DFT results

Within r²SCAN, Ga2 O5 Zn2 [C2/m] is found to have a ΔE<sub>f</sub> of -1.86 eV per atom.

C2 La1 Sc1 [P2<sub>1</sub>/m] was studied in r2SCAN+rVV10, where its ΔE<sub>f</sub> equals -0.34 eV per atom.

Within r²SCAN, Ag2SiO5 [P-1] is found to have a ΔE<sub>f</sub> of -1.10 eV per atom.

Within r²SCAN, Bi2 Ir1 O5 [C2/c] is found to have a ΔE<sub>f</sub> of -1.12 eV per atom.

Within r²SCAN, C1 In1 Ti1 [Cmcm] is found to have a ΔE<sub>f</sub> of -0.44 eV per atom.

Ta1 Te5 Y2 [P-1] was studied in r2SCAN+rVV10, where its ΔE<sub>f</sub> equals -1.12 eV per atom.

Measurements on Bi2Ge2Te5 (P-3m1) find a formation enthalpy of -210 kJ/mol (powder, 298 K, EMF of concentration cells). hexagonal Bi2Ge2Te5 [P-3m1] was studied in vdW-DF3-opt2, where its ΔE<sub>f</sub> equals -0.16 eV per atom.

Within r²SCAN, Au1 Be12 [I4/mmm] is found to have a ΔE<sub>f</sub> of 0.09 eV per atom.

In experiments on MnAl (phase not stated), the formation enthalpy is -43.4 kJ/mol. Within r²SCAN, L10 manganese aluminum is found to have a ΔE<sub>f</sub> of -0.32 eV per atom.

Ca4 Mg1 O5 [R-3m] was studied in r2SCAN+U, where its ΔE<sub>f</sub> equals -3.19 eV per atom.

Ge1 In2 Pt1 S5 [P-1] was studied in r2SCAN+rVV10, where its ΔE<sub>f</sub> equals -0.65 eV per atom.

Within r²SCAN, Ge1 Hf1 [Pnma] (no spin) is found to have a ΔE<sub>f</sub> of -0.69 eV per atom.

Al1 Li1 O8 Se2 [C2/m] was studied in r²SCAN, where its ΔE<sub>f</sub> equals -1.45 eV per atom.

Si2 Ti1 W3 [F222] was studied in r²SCAN, where its ΔE<sub>f</sub> equals -0.34 eV per atom.

Within r²SCAN, Ta4Nb2MnFe6H3 [R32] is found to have a ΔE<sub>f</sub> of -0.06 eV per atom.

Al2 Co1 Gd1 [Cmcm] was studied in r²SCAN, where its ΔE<sub>f</sub> equals -0.46 eV per atom.

As3 Au5 Ge2 [Pnma] was studied in r2SCAN+rVV10, where its ΔE<sub>f</sub> equals 0.12 eV per atom.

Within r²SCAN, C3 Sc4 [I-43d] is found to have a ΔE<sub>f</sub> of -0.64 eV per atom.

Within r²SCAN, In1 Na1 Po2 [R-3m] is found to have a ΔE<sub>f</sub> of -0.51 eV per atom.

C2 Ga1 Mo3 [P6<sub>3</sub>/mmc] was studied in r²SCAN, where its ΔE<sub>f</sub> equals -0.11 eV per atom.

Pt2 S5 [P2<sub>1</sub>/m] (no spin) was studied in r2SCAN+rVV10, where its ΔE<sub>f</sub> equals -0.39 eV per atom.

Within r2SCAN+rVV10, Ge1 O1 Sn1 [P6<sub>3</sub>mc] is found to have a ΔE<sub>f</sub> of -0.56 eV per atom.

Within r²SCAN, O2 Si1 Zn1 [R-3m] is found to have a ΔE<sub>f</sub> of -1.97 eV per atom.

Within r2SCAN+U, Sr2Cu3O5 [Cmmm] is found to have a ΔE<sub>f</sub> of -1.75 eV per atom.